First-principles data

When NaLi2In3Rh4F24 (R-3) is calculated with r2SCAN meta-GGA, the magnetization M is 0.00 Bohr magnetons per atom.

We ran r2SCAN meta-GGA on Zr9Hg4N6 (R-3m) and found that its theoretical density is 9.45 g/cm3, its E_compound − E_competing phases is 43 meV per atom, its E_coh is 5.60 eV atom⁻¹ and its DOS at the Fermi level is 0.55 per eV per atom.

We ran r2SCAN meta-GGA on ordered Mg0.5Hg0.5S (I-42d) and found that its volume per atom is 24.2 Å3/atom.

We ran DFT (PBEsol) on the (0 2 1) surface of Ti5Ge4 (Pnma) and found that its WF is 4.14 eV.

We ran r2SCAN meta-GGA on the (1-10) surface of La8LuSc7SbAsSe12S8Br2 (P1) and found that its γ_surf is 0.64 J/m^2.

We ran r2SCAN meta-GGA on Ga2SiO5 (C2/c) and found that its theoretical density is 5.63 g/cm3, its E_compound − E_competing phases is 110 meV per atom and its E_coh is 5.36 eV atom⁻¹.

When double perovskite NbCoSr2O6 (Fm-3m) is calculated with r²SCAN+U, the magnetization M is 0.00 Bohr magnetons per atom.

When CuO2 (P21/c) is calculated with r²SCAN+U+rVV10, the volume per atom is 9.7 Å3/atom. When CuO2 (Fmmm) is measured, the volume is 18.93 Å³/atom (diffraction).